DFT results

In experiments on AlAs (F-43m), the volume is 22.67 Å³/atom (diffraction).
Task: estimate the GFN1-xTB (tight binding) result for zinc-blende AlAs.
Answer: volume per atom 21.7 Å³/atom

Task: estimate the PET-OMat-S+D3(BJ) (machine-learned potential) result for In3Al2As3Bi2 (R3m, #160).
Answer: formation energy -0.03 eV atom⁻¹

Task: estimate the PET-OMAD-S (machine-learned potential) result for BaScAl (I4/mmm, #139).
Answer: elastic stiffness coefficient c44 10.53 GPa, isotropic Poisson ratio (VRH) 0.275, isotropic aggregate VP 3.750 km/s, aggregate shear-wave velocity VS 2.090 km/s and θD^el 219.9 K

Task: estimate the MACE-MPA-0 (machine-learned potential) result for KMg4Sb3 (P4/mmm, #123).
Answer: volume per atom 31.0 Å³/atom

Q: What does DFT-PBEsol give for ordered Ba0.5Sr0.5Ni2 (Immm, #71)?
A: The formation energy is 0.09 eV atom⁻¹.

Task: estimate the DFT-PBEsol result for CdAl4P4Te (R3m, #160) (+1% uniaxial strain along [11-20]) (remark: without LO-TO splitting).
Answer: top zone-centre optical mode 440 cm^-1

Q: What does SevenNet-0 (machine-learned potential) give for ordered MgS0.8Te0.2 (I-4m2, #119) (+1.5% biaxial strain in the (001) plane)?
A: The E_strain is 1.730 meV atom⁻¹ and the ⟨σ∥⟩ (tension positive) is 0.719 GPa.

When Mo (Im-3m) is measured, the transverse speed of sound is 3500 m/s (polycrystal). When Mo (bcc, Im-3m) is measured, the longitudinal speed of sound is 6485 m/s, or 6.485 km/s (polycrystal). When Mo (β) is measured, the Debye temperature is 460 K (calorimetric).
Task: estimate the PET-OMAD-S (machine-learned potential) result for A15 Mo.
Answer: isotropic aggregate VP 6.069 km/s, aggregate shear-wave velocity VS 2.950 km/s and θD^el 395.4 K

Task: estimate the DFT-PBEsol result for NaCaScF6 (P3) (remark: without LO-TO splitting).
Answer: top zone-centre optical mode 443 cm^-1

Q: What does DFT-PBEsol give for MgCd2S2Se (Imm2) (at 2 GPa)?
A: The lowest zone-centre optic mode frequency (negative when imaginary) is 44.94 cm^-1.

Task: estimate the DFT-PBEsol result for ordered Sn0.375Si0.125Ge0.5 (Cm, #8) (at 0.5 GPa).
Answer: lowest zone-centre optic mode frequency (negative when imaginary) 29.76 cm^-1

Task: estimate the DFT (LDA) result for ZrInSb2 (Amm2, #38).
Answer: volume per atom 23.8 Å³/atom